DFT results

| Crystal | Symmetry | Case | Functional | Remark | Result | expt. |
|---|---|---|---|---|---|---|
| Zr2GeSiO8 | I-4 | - | HSE06@PBE | - | computed band gap 6.03 eV | - |
| cubic cesium tin trichloride | - | - | PBE+SOC | - | G_VRH 9.77 GPa; E_VRH 25.64 GPa; c11 49.22 GPa; c12 9.51 GPa; c44 5.82 GPa | - |
| Pd4Ni2Ge3 | Amm2, no. 38 | - | PET-OMat-S (machine-learned potential) | - | volume per atom 14.4 Å^3/atom | - |
| TiTaSi2 | Immm, no. 71 | +2% biaxial strain in the (010) plane | MACE-MPA-0 (machine-learned potential) | - | E_strain 10.75 meV per atom; average in-plane normal stress (+ tensile, − compressive) 5.193 GPa | - |
| Ti2HfCN2 | P3m1, no. 156 | +3% uniaxial strain along [0001] | DFT (PBE) | - | avg. transverse strain ε_T -0.699 % | - |
| ZnPbSeTe | P3m1 | - | WC | - | m_e* 0.39 m0 | - |
| chalcopyrite copper gallium diselenide | - | - | MACE-MPA-0+D3(BJ) (machine-learned potential) | without LO-TO splitting | highest phonon wavenumber at q = 0 (without LO–TO splitting) 240 cm⁻¹ | highest zone-centre phonon 257 cm⁻¹ (polarised infrared reflectivity) |
| HfNbN2 | P-6m2 | at 15 GPa | DFT (r2SCAN) | - | electronic density of states near the Fermi level (within about 0.2 eV) 0.317 states/eV per atom; average Fermi velocity 4.916 10⁵ m/s | - |
| GeGa2Sb2Te7 | P3m1, no. 156 | - | rVV10 | - | volume per atom 30.8 Å^3/atom | - |
| Mg2AsBr | R3m, no. 160 | at 4 GPa | PBE+D3(BJ) | - | volume per atom 24.8 Å^3/atom | - |
| In4B4As3Bi5 | Pmm2 | - | PBE+D3 | - | volume per atom 25.8 Å^3/atom | - |
| SnSb2Se2Te2 | - | sheet, +3.2% uniaxial strain along a shortest lattice vector | DFT (r2SCAN) | doubtful | electron affinity 4.52 eV | - |